When Ta2YLuO8 in C2, #5 (in the ScYTa2O8 lattice) is calculated with DFT-PBE, the lowest zone-center optical phonon frequency (negative if imaginary) is 107.7 cm-1. When Mo2Ta3 in Fmmm, #69 is calculated with DFT-PBEsol, the formation energy from the elements is -0.06 eV/atom. We ran PBE+D3 on SiGe2N4 in P21/m (+6.75% shear strain between [001] and [010]) and found that its directionally averaged hole effective mass (harmonic mean) is 1.242 m₀. We ran DFT-PBEsol on a two-dimensional structure of WSeTe (remark: doubtful: it includes the strain energy of another functional's geometry) and found that its formation energy from the elements is -0.26 eV/atom. We ran LDA+U on ordered Mg0.75Zn0.25O in Pm-3m, #221 (ε_[111] = -1.2%, uniaxial) and found that its V/N is 9.1 Å³ per atom. We ran DFT-PBEsol on HfZrN2 in Pmmn (+2% biaxial strain in the (001) plane) and found that its total energy per atom referenced to zero strain is 16.20 meV per atom and its half-trace of the in-plane stress tensor (compression negative) is 10.88 GPa. When VHfS4 in P-3m1, #164 (biaxially strained by -1% in the (0001) plane) is calculated with PBE+D3(BJ), the average DOS within approximately ±0.4 eV of the Fermi level is 0.388 states/eV per atom, the spin polarization around the Fermi energy is 62.16 %, the largest single-site spin moment (m_max) is 1.076 μ_B, the total energy per atom referenced to zero strain is 2.131 meV per atom and the half-trace of the in-plane stress tensor (compression negative) is -1.728 GPa. When GaAl3N4 in P-43m is calculated with DFT-PBE, the lowest zone-center optical phonon frequency (negative if imaginary) is 241.0 cm-1 and the direction-averaged optical dielectric constant is 4.914. We ran DFT-PBE on Sb3Al3P5As in Pmm2, #25 and found that its average DOS within approximately ±0.4 eV of the Fermi level is 0.372 states/eV per atom. When GaIn2P3 in I-4m2, #119 (in the In2GaAs3 lattice) is calculated with HSE06+D3(BJ), the theoretical minimum direct band gap is 0.687 eV. When a two-dimensional structure of titanium disulphide is calculated with DFT-r2SCAN, the theoretical E_gap is 0.35 eV. When Sn2Cd3MgO6 in P3m1, #156 is calculated with revTPSS (remark: doubtful: it includes the strain energy of another functional's geometry), the formation energy from the elements is -1.17 eV/atom. We ran DFT-PBEsol on bismuth nickel oxide in R3c, #161 (biaxially strained by -1% in the (0001) plane) and found that its unit-cell edge length a is 5.371 Å, its cell parameter along the c axis is 13.21 Å, its calculated density is 9.529 g/cm^3, its mean nearest-neighbour distance is 2.011 Å, its distance from bismuth to the closest atom in its first coordination shell is 2.365 Å and its largest Bi–ligand distance in the first coordination shell is 2.384 Å. When VAlBa2Se6 in P4/mmm, #123 is calculated with DFT-PBE (remark: doubtful), the largest single-site spin moment (m_max) is 0.989 μ_B. When Sc2TiAlO6 in P4/mmm is calculated with SevenNet-l3i5 (machine-learned potential), the shear modulus (VRH average) is 81.93 GPa, the E_Hill is 215.3 GPa, the single-crystal elastic constant C11 is 306.3 GPa, the single-crystal elastic constant C12 is 161.3 GPa, the single-crystal elastic constant C13 is 114.4 GPa and the single-crystal elastic constant C33 is 342.9 GPa. When digold trioxide in Fdd2, #43 (ε_[001] = +2.4%, uniaxial) is calculated with DFT-PBEsol, the largest Au–ligand distance in the first coordination shell is 2.064 Å and the average strain perpendicular to the loading direction is -0.632 %. When Pb2Cs2Cl3Br3 in P4mm, #99 is calculated with DFT-PBEsol, the theoretical minimum direct band gap is 1.893 eV. Experimentally, CsPbBr1.5Cl1.5 (alloy, Pnma) has a band gap of 2.72 eV. When ordered Sn0.25Ge0.375Si0.375 in Cm, #8 is calculated with MACE-MPA-0 (machine-learned potential), the bulk modulus K is 65 GPa. We ran DFT-PBE on Hf3CaBa2O9 in P4/mmm, #123 and found that its V/N is 14.5 Å³ per atom. When rhombohedral BiAlO3 in R3c (-2.4% uniaxial strain along [0001]) is calculated with PW91, the electron band mass is 0.43 m₀. When Ta2CaSrO6 in P4/mmm, #123 (at a pressure of 8 GPa) is calculated with DFT-r2SCAN (remark: doubtful), the average DOS within approximately ±0.2 eV of the Fermi level is 0.224 states/eV per atom. We ran DFT-HSE06 on lanthanum iron oxide in R3m, #160 and found that its largest single-site spin moment (m_max) is 4.078 μ_B. Experiment gives LaFeO3 (orthorhombic perovskite, Pnma) an ordered moment of 4.6 μB (for Fe). We ran PBE+D3 on ordered In0.5Al0.5Sb in Pmc21, #26 (remark: doubtful: it includes the strain energy of another functional's geometry) and found that its formation energy from the elements is -0.32 eV/atom. We ran GFN1-xTB (tight binding) on ordered Sn0.0625Ge0.5625Si0.375 in P3m1, #156 (ε_[0001] = -0.5%, uniaxial) and found that its V/N is 23.7 Å³ per atom.